First-principles data

[r2SCAN+rVV10] ZnIn₂SnO₆ (zinc indium tin oxide) in #146: computed electronic band gap = 1.87 eV
[HSE06] Ca₄ZrN₄ (calcium zirconium nitride) in #2: computed electronic band gap = 2.15 eV
[HSE06] beta-K2SO4-type Rb₂ZnBr₄: computed electronic band gap = 4.94 eV
[HSE06] Pb(C3H2O2N3)Br·H2O in Pna21: computed electronic band gap = 4.42 eV
[HSE06] CNGS (Ca₃Ga₃NbSi₂O₁₄): computed electronic band gap = 5.41 eV
[HSE06] Ca5Ga2Sb6 in Pbam: computed electronic band gap = 0.37 eV [experimental value: optical gap 0.43 eV (Ca5Ga2As6 type, optical absorption)]
[HSE06] SrMo2O2(P2O7)2 in P21/c: computed electronic band gap = 3.20 eV
[HSE06] CsAsTeO6 in P312: computed electronic band gap = 4.89 eV
[HSE06] BaSrInSbO₆ in #216: computed electronic band gap = 2.87 eV
[G0W0 with spin-orbit coupling] Ga2SbP in I-42d: computed electronic band gap = 1.54 eV
[HSE06] CaCeV2O8 in I-4m2: computed electronic band gap = 3.30 eV
[HSE06] ZnCN₂ in #166: computed electronic band gap = 3.43 eV [experimental value: ZnCN2 (I-42d): band gap 4.32 eV (indirect gap)]
[B3LYP] Cu2CdGeTeSe3 in Cm: computed electronic band gap = 0.84 eV
[HSE06] PtSe2 in P-3m1: computed electronic band gap = 0.85 eV [experimental value: PtSe2 (1T, P-3m1): band gap 0.62 eV (film, bilayer, scanning tunneling spectroscopy)]
[r2SCAN] Zr-Au compound Zr₂Au in #12: computed electronic band gap = 0.00 eV
[HSE06] Sr₅Cr₅O₁₄ (strontium chromium oxide) in #166: computed electronic band gap = 0.00 eV
[HSE06] C₂Cl₄F₂ in #12: computed electronic band gap = 6.48 eV
[HSE06] ordered Ge₀.₁₂₅Si₀.₈₇₅ in #215: computed electronic band gap = 0.95 eV
[HSE06] PbSn₄Te₅ (lead tin telluride) in #139 (remark: without spin-orbit coupling): computed electronic band gap = 0.37 eV
[HSE06] SrSnGeO5 in C2/c: computed electronic band gap = 4.44 eV
[GW (G0W0@HSE06)] CdIn₂GeN₄ in #121, start: HSE06: computed electronic band gap = 1.47 eV
[HSE06] K-Zn-Bi compound K₄ZnBi₂ in #20: computed electronic band gap = 0.98 eV
[r2SCAN] Li-Hg-Tl compound Li₆Hg₃Tl in #11: computed electronic band gap = 0.00 eV
[DD-RSH-CAM with spin-orbit coupling] BaTiTeO₆ in #149: computed electronic band gap = 6.01 eV